formula	space group	theory	result	observed
BiMg2VO6	Pnma	PBE+D3	formation energy -2.3 eV/atom	-
Zn2GeO4	R-3, no. 148	revTPSS	volume 14 Å³/atom	volume 13.41 Å³/atom (diffraction)
Cs2W3O9(TeO3)	P63, no. 173	PBE	electronic permittivity 4.27	-
Cs2TeI6	Fm-3m	vdW-DF2	volume 50 Å³/atom	-
SrFe2As2	I4/mmm, no. 139	PBE0	spin moment of Fe 3.24 μB	ordered moment 0.94 μB (for Fe)
Bi12SiO20	I23	revPBE+D3	isotropic shear modulus 34.9 GPa; isotropic Young's modulus 88.4 GPa; isotropic Poisson's ratio 0.265; elastic constant C11 130 GPa; elastic constant C12 29.2 GPa; elastic constant C13 29.2 GPa	shear modulus 33 GPa, Young's modulus 84 GPa, Poisson's ratio 0.28, C11 129.8 GPa (cubic, single crystal, 298 K), C12 28 GPa (295 K)
Zn2PN3	Cmc21	r²SCAN0	lattice constant a 9.312 Å; lattice constant b 5.431 Å; lattice constant c 4.894 Å	a = 9.418, b = 5.44, c = 4.948 Å (powder X-ray diffraction, on the paper's own axes)
alpha-K2Hg3Sn2S8	-	vdW-DF-cx	volume 27 Å³/atom	volume 27.20 Å³/atom (293 K, diffraction)